According to r²SCAN+rVV10, Cs2Cu2HgSeS2 [Pmma] has a volume of 35.0 Å³ per atom.
According to DFT (r2SCAN), Bi16NiPtTi14O56 [C2, no. 5] has a volume of 12.9 Å³ per atom.
According to HSE06+D3, Bi3B5O12 [Pnma] (no spin) has a volume of 11.5 Å³ per atom. When Bi3B5O12 (Pnma) is measured, the volume is 11.72 Å³/atom (diffraction).
At the r²SCAN+rVV10 level, CsAlTe2 [I-42d] shows a volume of 38.8 Å³ per atom.
At the DFT (r2SCAN) level, InW3Te3 [P63/m, no. 176] shows a volume of 26.6 Å³ per atom.
According to DFT (r2SCAN), Mo3Au2Si6 [Immm, no. 71] has a volume of 14.7 Å³ per atom.
At the HSE06+D3 level, CaHg3Cd3O6(OH)Cl [P-3m1, no. 164] shows a volume of 16.0 Å³ per atom.
At the DFT (r2SCAN) level, Al3(NH)(NH2)N2 [P21] shows a volume of 9.3 Å³ per atom.
At the r²SCAN+rVV10 level, Li3SbTe4 [I-42m, no. 121] shows a volume of 31.6 Å³ per atom.
According to r²SCAN+rVV10, CsSc12Te15 [P-62m] has a volume of 31.1 Å³ per atom.
At the DFT (r2SCAN) level, Cu4Hf3O8 [R-3m] shows a volume of 13.9 Å³ per atom.
According to DFT (r2SCAN), Cs2Cd3S4 [Ibam, no. 72] has a volume of 29.8 Å³ per atom.
According to DFT (r2SCAN), K3PtO4 [Pnnm, no. 58] has a volume of 19.6 Å³ per atom.
According to r²SCAN+rVV10, Ba4Sb2Te [Cc, no. 9] has a volume of 40.7 Å³ per atom.
According to DFT (r2SCAN), Li2LaPt3 [P6/mmm] has a volume of 16.9 Å³ per atom.
At the revTPSS level, KTa8C8 [I4/mmm, no. 139] shows a volume of 12.5 Å³ per atom.